{"compound": "LiI", "space_group": "Pm-3m", "method": "GGA-PBEsol", "relative energy (rocksalt phase = 0) [meV/atom]": 273.3}
{"compound": "YScGaN3", "space_group": "P3m1", "method": "PET-MAD-S 1.6 (machine-learned potential)", "cell volume per atom [Å^3/atom]": 11.7}
{"compound": "Ba3Al2Si2", "space_group": "Immm", "method": "MACE-MPA-0 (machine-learned potential)", "E_form [eV per atom]": -0.37}
{"compound": "cubic SSr", "space_group": "#225", "system": "in the BaS lattice", "method": "optB88-vdW", "hole effective mass (harmonic mean over directions) [m0]": 0.579}
{"compound": "zinc-blende BeSe", "space_group": "F-43m", "system": "-0.75% biaxial strain in the (001) plane", "method": "GGA-PBEsol", "mass per unit volume [g cm⁻³]": 4.384, "mean nearest-neighbour distance [Å]": 2.212, "shortest Se–neighbor distance in the first coordination shell [Å]": 2.212, "distance from Se to its farthest first-shell neighbor [Å]": 2.212, "strain along the (001) plane normal [%]": 0.615, "experimental value": "unstrained BeSe (sphalerite, F-43m): density 4.315 g/cm³"}
{"compound": "B2 GaNi", "method": "GGA-PBEsol", "electrical resistivity at 300 K [micro-ohm cm]": 11.0}
{"compound": "half-Heusler AsLiZn", "space_group": "#216", "system": "P = 16 GPa", "method": "GGA-PBEsol", "a [Å]": 5.550, "mass per unit volume [g cm⁻³]": 5.722, "mean nearest-neighbour distance [Å]": 2.403, "shortest Zn–neighbor distance in the first coordination shell [Å]": 2.403, "distance from Zn to its farthest first-shell neighbor [Å]": 2.403, "ΔV/V0 [%]": -16.26, "experimental value": "AsLiZn (antifluorite type, F-43m) at ambient pressure: a = 5.92 Å; AsLiZn (zincblende, F-43m) at ambient pressure: density 4.58 g/cm³"}
{"compound": "hexagonal close-packed Y", "method": "r²SCAN", "cell volume per atom [Å^3/atom]": 33.5, "experimental value": "volume 33.01 Å³/atom (diffraction)"}
{"compound": "zinc-blende AlSb", "method": "GGA-PBEsol", "a [Å]": 6.155, "mass per unit volume [g cm⁻³]": 4.236, "mean nearest-neighbour distance [Å]": 2.665, "shortest Sb–neighbor distance in the first coordination shell [Å]": 2.665, "distance from Sb to its farthest first-shell neighbor [Å]": 2.665, "experimental value": "a = 6.14 Å (300 K), density 4.26 g/cm³ (cubic, 298 K)"}
{"compound": "RhCuAl4", "space_group": "I422", "method": "GGA-PBEsol", "electrical resistivity at 300 K [micro-ohm cm]": 15.8}
{"compound": "Rb3AgBr4", "space_group": "Pm-3m", "method": "PET-OMAD-S (machine-learned potential)", "remark": "doubtful: the cell and its end members may not have kept one structure", "mixing enthalpy with respect to Fm-3m RbBr and Fm-3m AgBr [meV/atom]": 119.8}
{"compound": "cubic N4Ti3Y", "space_group": "#221", "method": "PW91", "D(E) averaged from about 0.4 eV below to about 0.4 eV above EF [states/eV per atom]": 0.410}
{"compound": "rhombohedral CCdS3", "space_group": "#167", "method": "HSE06@PBE", "calculated direct band gap [eV]": 2.286}
{"compound": "tetragonal O3PbTi", "space_group": "#99", "system": "+1% biaxial strain parallel to (001)", "method": "GGA-PBEsol", "remark": "doubtful", "lattice thermal conductivity in the c direction at 300 K [W/(m·K)]": 2.571, "experimental value": "unstrained O3PbTi (P4mm): thermal conductivity 2 W/(m K) (single crystal)"}
{"compound": "zinc-blende CdSe", "space_group": "F-43m", "system": "+2.4% biaxial strain in the (111) plane", "method": "PBE0@PBE", "calculated VBM–CBM gap [eV]": 1.83, "experimental value": "unstrained CdSe (zincblende, F-43m): band gap 1.67 eV"}
{"compound": "antifluorite Rb2Se", "method": "r2SCAN+D4", "cell volume per atom [Å^3/atom]": 43.1, "experimental value": "volume 42.97 Å³/atom (diffraction)"}